DFT results

Task: estimate the PBE result for Ta$_{4}$C$_{3}$ [No. 160].
Answer: cell length a 3.128 Å and lattice constant c 30.74 Å

Q: What does PBE give for ordered Al$_{0.5}$Ga$_{0.5}$P [No. 115]?
A: The cell length a is 3.897 Å and the lattice constant c is 5.502 Å.

Q: What does PBEsol give for CdAuP$_{3}$ [No. 12]?
A: The formation energy from the elements is -0.04 eV per atom.

Task: estimate the PBE result for $\mathrm{In_{Pd}}$ in Co$_{2}$PtPdSi$_{2}$ [No. 115] (on 1 of 4 sublattice sites).
Answer: cell length a 3.927 Å, lattice constant c 5.496 Å, average distance from the dopant site to its 10 nearest neighbors 2.701 Å and change in average atomic volume 1.942 %

Task: estimate the PET-OMat-S (machine-learned potential) result for the (001) Zr$_{2}$AlN$_{3}$ surface [No. 139] (20.0 Å slab).
Answer: γ$_{surf}$ 1.19 J m-2

Q: What does PBEsol give for the (010) surface of Ga2AsP [Cm] (11.7 Å film)?
A: The conduction band minimum below the vacuum level is 3.99 eV.

Q: What does RPBE give for the (110) AlSb surface [No. 216] (8.7 Å slab)?
A: The valence band maximum below the vacuum level is 4.78 eV.
In the lab, it shows an ionisation energy of 5.22 eV ((110) face).

Q: What does revPBE give for TaNbTi$_{6}$Si$_{8}$ [No. 69]?
A: The formation energy from the elements is -0.45 eV per atom.

Q: What does PBE give for the (11-20) B$_{3}$BiAsSb surface [No. 156] (3.7 Å slab) (remark: doubtful: it includes the strain energy of another functional's geometry)?
A: The γ$_{surf}$ is 0.67 J m-2.

Q: What does PBE give for WGeSi [No. 107]?
A: The cell length a is 3.286 Å, the lattice constant c is 8.080 Å, the theoretical density is 10.83 g/cc, the mean nearest-neighbour distance is 2.646 Å and the minimum atomic pair distance r$_{min}$ is 2.643 Å.

Task: estimate the r2SCAN+rVV10 result for TiNiCuZn [No. 99].
Answer: density of states within about 0.2 eV of the Fermi energy 0.631 states/eV per atom and avg. Fermi velocity v$_{F}$ 3.497 10⁵ m/s

Q: What does r2SCAN give for the (001) CdO surface [No. 136] (3.6 Å slab)?
A: The computed lowest direct bandgap is 1.661 eV.
Experiment gives CdO (Fm-3m) a smallest direct gap of 2.26 eV (polycrystal, optical, degenerate n-type, annealed at 900 C, Burstein-shifted, photocurrent spectroscopy).

Task: estimate the PBE result for $\mathrm{As_{Te}}$ (next to 4 Cd) in ordered Cd$_{0.6}$Hg$_{0.4}$Te [No. 119] (20% As doping).
Answer: cell length a 4.586 Å, lattice constant c 33.12 Å, average distance from the dopant site to its 4 nearest neighbors 2.676 Å and change in average atomic volume -4.636 %

Q: What does LDA give for the (001) NaCl-type HfC surface (6.9 Å slab)?
A: The electron work function is 4.21 eV.
As measured, HfC (Fm-3m) has a work function of 4.63 eV.

Task: estimate the PBE result for $\mathrm{H_{i}}$ (q = 0) in InAs [No. 156] (periodic cell with 36 atoms).
Answer: maximum atomic displacement in the host lattice 0.657 Å

Q: What does PBEsol give for $\mathrm{C_{N}}$ in δ′-Ti$_{2}$N (on 1 of 10 sublattice sites)?
A: The cell length a is 4.115 Å, the lattice constant c is 8.789 Å, the average distance from the dopant site to its 6 nearest neighbors is 2.069 Å and the change in average atomic volume is 0.632 %.